According to HSE06+D3(BJ), Mo2W2Se7S in Cm (-1.5% uniaxial strain along [001], other dimensions held) has a calculated E_gap of 1.38 eV.
At the OFR2 level, PdPt2Bi2 in R-3m (+2% biaxial strain in the (0001) plane) shows a calculated E_gap of 0.00 eV.
At the B1WC level, orthorhombic Zn₂Mg₂Na₄SbAs₃ in Fmm2, no. 42 shows a calculated E_gap of 1.03 eV.
According to HSE12s, tetragonal Rb₂GeF₄Br₂ in I4/mmm, no. 139 has a calculated E_gap of 5.65 eV.
According to hybrid DFT (HSE06), Sc2InN3 in Immm (-1.6% biaxial strain in the (010) plane) has a calculated E_gap of 2.31 eV.
At the DD-r2SCANH level, tetragonal HgCd₂MgSe₄ in I4̄2m, no. 121 ((001) in-plane biaxial strain of +2.4%, no out-of-plane cell relaxation) shows a calculated E_gap of 1.71 eV.
At the hybrid DFT (HSE06) level, low-cristobalite AlPO4 in C2221 shows a calculated E_gap of 7.49 eV. Measurements on AlPO4 (phase not stated) find an optical gap of 8.1 eV.
According to vdW-DF-cx, AgPdP in F-43m has a calculated E_gap of 0.00 eV.
At the hybrid DFT (HSE06) level, hexagonal Ga₂Cu₂ZrLa in P6̄m2, no. 187 shows a calculated E_gap of 0.00 eV.
At the hybrid DFT (HSE06) level, orthorhombic NiRuTaW in Pmmm, no. 47 shows a calculated E_gap of 0.00 eV.
According to hybrid DFT (HSE06), tetragonal PdBaTe in I4₁md, no. 109 has a calculated E_gap of 1.02 eV.
According to vdW-DF3-opt1, rhombohedral CsBr₃ in R3̄m, no. 166 has a calculated E_gap of 1.83 eV.
According to DFT (LDA), orthorhombic ordered Sc₀.₅Al₀.₅N in Pmm2, no. 25 has a calculated E_gap of 0.69 eV.
At the optB88-vdW level, tetragonal LaOBr in P4/nmm, no. 129 (at 1.5 GPa) shows a calculated E_gap of 3.69 eV. Experiment gives LaOBr (P4/nmm) at ambient pressure a band gap of 5.35 eV (powder, diffuse reflectance).
At the r2SCAN+rVV10 level, LaScInN3 in Imm2 (on the lattice of YScInN3) shows a calculated E_gap of 1.04 eV.
At the hybrid DFT (HSE06) level, NiZnGa in P42/mmc shows a calculated E_gap of 0.00 eV.